First-principles data

With PET-OMat-S (machine-learned potential), we obtain for Sc2HfIn [P4/mmm] an incompressibility of 71 GPa. Calculations on Hf3Zr3PtNi [R3] with DFT-r2SCAN yield an incompressibility of 131 GPa. Calculations on Sc3VIr4 [R-3m] with SevenNet-0 (machine-learned potential) yield an incompressibility of 177 GPa. Calculations on Cs3K2AuAs2 [R-3m] with PET-OMat-S (machine-learned potential) yield an incompressibility of 16 GPa. With PET-OMAD-S (machine-learned potential), we obtain for monoclinic Al2Ba3In4 [C2/m] an incompressibility of 32 GPa. Calculations on cubic CrRu [Pm-3m] with DFT-r2SCAN yield an incompressibility of 215 GPa. Calculations on tetragonal Hf5Ru3 [P4/mmm] with HISS yield an incompressibility of 179 GPa. Calculations on monoclinic Pd10TiV [C2/m] with PET-OMat-S (machine-learned potential) yield an incompressibility of 167 GPa. With rev-vdW-DF2, we obtain for rhombohedral SnSe2 (tin diselenide) [R-3m] an incompressibility of 28 GPa. With DFT-PBEsol, we obtain for trigonal AsGa6P2Sb3 [P3m1] (at the lattice parameters of Al6P2AsSb3) an incompressibility of 57 GPa. Calculations on Mg2Cd3S3Se2 [R3m] with PET-OMat-S (machine-learned potential) yield an incompressibility of 49 GPa. Calculations on V4CrIr5 [P4/mmm] with MACE-MPA-0 (machine-learned potential) yield an incompressibility of 270 GPa. Calculations on tetragonal GaIr4La2Sn3 [P-4m2] with SevenNet-0 (machine-learned potential) yield an incompressibility of 120 GPa. Calculations on rhombohedral O6SiSnZn2 [R3] with HISS yield an incompressibility of 253 GPa. With DFT-r2SCAN, we obtain for rhombohedral In2O6SnSr [R-3] an incompressibility of 97 GPa. Calculations on monoclinic Mn2Ni5Pt2 [C2/m] with MACE-MPA-0 (machine-learned potential) yield an incompressibility of 169 GPa. With LC-ωPBE, we obtain for hexagonal Ga2O3 (gallium oxide) [P6_3/mmc] an incompressibility of 238 GPa. As measured, Ga2O3 (C2/m) has a bulk modulus of 182.6 GPa (single crystal, resonant ultrasound spectroscopy). With DFT-HSE06, we obtain for rhombohedral CaF6Ni [R-3] an incompressibility of 19 GPa. With PET-OMAD-S (machine-learned potential), we obtain for tetragonal Ta4V3W [P4/mmm] an incompressibility of 182 GPa. With r2SCAN+D3(BJ), we obtain for SiO2 [P-3m1] an incompressibility of 100 GPa. When SiO2 (α-quartz) is measured, the bulk modulus is 37.8 GPa (298 K, adiabatic, isotropic average). With DFT-r2SCAN, we obtain for tetragonal HgLiRbTe2 [I-4m2] (at the lattice parameters of CsLiHgTe2) an incompressibility of 15 GPa. With DFT-r2SCAN, we obtain for hexagonal GdSiZn [P-6m2] an incompressibility of 90 GPa. With SevenNet-l3i5 (machine-learned potential), we obtain for trigonal Cr4Se8Zr [P-3m1] an incompressibility of 52 GPa. Calculations on cubic CoHfMnRh [F-43m] with DFT-PBEsol yield an incompressibility of 185 GPa. Calculations on B1 magnesium oxide with DFT-PBEsol yield an incompressibility of 158 GPa. Measurements on it find a bulk modulus of 162 GPa (periclase, 298 K). Calculations on tetragonal BaBiPRu2 [I4mm] with DFT-PBEsol yield an incompressibility of 71 GPa. Calculations on tetragonal Ca3Al2O6 (tricalcium aluminate) [I4/mmm] with rigid-ion Morse (force field) yield an incompressibility of 151 GPa. With HISS, we obtain for orthorhombic AuMoPt [Cmmm] an incompressibility of 238 GPa. Calculations on tetragonal Al4CoCu2 [P4/mmm] with DFT-PBEsol yield an incompressibility of 132 GPa. With DFT-PBEsol, we obtain for trigonal S2SnZn [P-3m1] an incompressibility of 72 GPa. With DFT-PBEsol, we obtain for Sc8ZrP6 [R-3] (at 1.5 GPa) an incompressibility of 78 GPa. With PET-MAD-S 1.6 (machine-learned potential), we obtain for CsSnI2Br [Pmmm] an incompressibility of 17 GPa.